v2-sregTM run on In5GaS8 (No. 82), V_In^0 center (6-fold site), 28-atom cell finished: density of states within about 0.4 eV of the Fermi energy = 0.113 states/eV per atom
PET-MAD-S 1.6 (machine-learned potential) run on Sc4S (R-3m) finished: bulk modulus B0 = 63 GPa
DFT (r2SCAN) run on Ba2Mg3Al (No. 166), V_Al^0 center, 24-atom cell finished: mean outward relaxation of the nearest neighbours around the defect = 0.203 angstrom, displacement d_max of the most displaced host atom = 0.211 angstrom
DFT (r2SCAN) run on La2Ni3P4 (No. 115), Mn_Ni center (site 3 of 3), 1 in 12 finished: unit-cell parameter a = 4.038 angstrom, unit cell dimension c = 9.308 angstrom, mean dopant–neighbour distance over the 4 closest atoms = 2.378 angstrom, relative variation of the volume per atom = 1.206 %
LC-ωPBE+SOC run on AgPd2AuO4 (P2/m) (remark: doubtful) finished: computed largest gap near EF = 5.262 eV, computed energy gap between occupied and unoccupied states = 5.262 eV
DFT (r2SCAN) run on InGa4N2As3 (11-20) (No. 160), 3.7 Å film finished: ⟨dNN⟩ = 2.155 angstrom, slab thickness d between the centres of the outermost atoms = 3.165 angstrom, separation of the closest pair of atoms = 1.857 angstrom
r²SCANh run on germanous oxide (No. 29) finished: computed VBM–CBM gap = 2.75 eV
DFT (r2SCAN) run on CaIrGa3 (I4mm) finished: E_f = -0.56 eV atom⁻¹
DFT (r2SCAN) run on cobalt phosphoselenide (001) (No. 61), 5.5 Å film finished: vacuum work function = 4.89 eV
DFT-PBEsol run on Cs3RbPd2H8 (No. 81) (remark: doubtful) finished: hole conductivity effective mass (directional harmonic mean) = 7.668 m_e
DFT (r2SCAN) run on Sc4Pt3Ge (No. 25) finished: unit-cell parameter a = 3.461 angstrom, unit-cell edge length b = 4.285 angstrom, unit cell dimension c = 10.17 angstrom, ρ = 9.226 g/cm³, ⟨dNN⟩ = 2.725 angstrom, average bond length from Ge to its 9 closest atoms = 2.825 angstrom
DFT-PBEsol run on gallium monophosphide (No. 136) finished: GH = 37.55 GPa, VRH Young's modulus = 96.98 GPa, single-crystal elastic constant C11 = 113.7 GPa, single-crystal elastic constant C12 = 61.78 GPa, single-crystal elastic constant C13 = 46.26 GPa, single-crystal elastic constant C33 = 164.6 GPa [lab value: GaP (F-43m): shear modulus 55.3 GPa (isotropic average of measured elastic constants), Young's modulus 142 GPa]
DFT (r2SCAN) run on Ta8Nb (No. 139), Nb_Ta^0 center (next to 8 Ta), 27-atom cell finished: mean outward relaxation of the nearest neighbours around the defect = -0.011 angstrom, displacement d_max of the most displaced host atom = 0.027 angstrom
HISS run on FePt2Pd2Ni3 (P2/m) finished: net magnetic moment μ = 0.97 μB/atom
DFT (r2SCAN) run on FeMn2Pd2Ni3 (No. 10) (remark: not the ground state) finished: bulk modulus B0 = 158 GPa
DFT (r2SCAN) run on Pd9AuSn2 (No. 123), V_Pd^0 center (site 4 of 4), 24-atom cell, from the pure elements finished: formation enthalpy = 0.97 eV